## FeCo₂Ni₂Al₃ (Pn3̄m)
r²SCAN results
E_f: -0.50 eV atom⁻¹

## Ca₃SbN (Pm3̄m)
r2SCAN+rVV10 results
cell volume per atom: 22.5 Å3/atom
measured: volume = 22.87 Å³/atom (diffraction)

## Mg₃TeSeS (P6₃mc)
HSE06 results
computed energy band gap: 1.49 eV

## HfCo₂Be₃ (P6/mmm)
PBE results
K_0: 163 GPa

## Cu₃TaSe₂S₂ (P4̄m2)
PBE results
cell volume per atom: 22.4 Å3/atom

## ThSnF6 (P3), compare: mixture
LDA results
V_0 (LDA): 15.70 Å3/atom
formation energy in the local density approximation: -3.605 eV atom⁻¹

## Mn₂SnOF₄ (Imm2)
r²SCAN results
cell volume per atom: 14.2 Å3/atom

## Lu₃NS₃ (P6₃/m)
r²SCAN results
net magnetization: 0.00 μB/atom

## CaLu₂HfO₆ (P2₁)
r2SCANh results
computed lowest direct bandgap: 4.42 eV
computed E_g^SOC: 4.21 eV
ρ: 8.88 g/cm³
energy relative to competing phases: 104 meV per atom

## Tl₂ReBr₆ (Fm3̄m)
r²SCAN results
ρ: 6.36 g/cm³
energy relative to competing phases: -69 meV per atom
crystal binding energy relative to isolated atoms: 2.94 eV atom⁻¹

## WAsTe (R-3m)
r2SCAN+rVV10 results
cell volume per atom: 22.4 Å3/atom

## Cs₂GaSbBr₆ (Fm3̄m)
r2SCAN+rVV10 results
cell volume per atom: 35.8 Å3/atom

## NaMnSi₂O₆ (C2/c)
r2SCAN+U+rVV10 results
ρ: 3.63 g/cm³
energy relative to competing phases: -35 meV per atom
measured: density = 3.61 g/cm³ (namansilite (pyroxene))

## BaNiC₂ (P4/nmm)
r²SCAN results
net magnetization: 0.00 μB/atom

## Rb₂TeO₄ (I4̄)
r²SCAN results
cell volume per atom: 25.6 Å3/atom

## Ca₂Fe₂O₅ (P4mm)
r2SCAN+U results
ρ: 4.13 g/cm³
measured: Ca2Fe2O5 (Pnma): density = 4 g/cm³

## ThNiBN (P4/nmm)
r²SCAN results
largest local moment: 0.35 μB
μ_0M_s: 0.00 T
absolute spin polarisation at the Fermi level: 0.0 %
lowest energy among non-FM spin configurations, referenced to FM: -5 meV per magnetic atom

## Pt₂NiAl (Fm3̄m)
r²SCAN results
ρ: 14.55 g/cm³
crystal binding energy relative to isolated atoms: 5.53 eV atom⁻¹
density of states at the Fermi level: 0.73 per eV per atom

## Mg₂SnS₄ (Pnma)
r2SCANh results
E_f: -1.18 eV atom⁻¹

## Li2BaW2O8 (P321)
r²SCAN results
cell volume per atom: 17.4 Å3/atom

## TaI₂Cl₂ (Immm)
HSE06 results
computed lowest direct bandgap: 0.74 eV

## MgCuAs (P4/nmm)
r2SCAN+rVV10 results
computed energy band gap: 0.12 eV

## ZrMnPt₂ (Fm3̄m)
r²SCAN results
cell volume per atom: 17.1 Å3/atom

## AlTiMoO₆ (Cmmm)
r²SCAN results
K_0: 253 GPa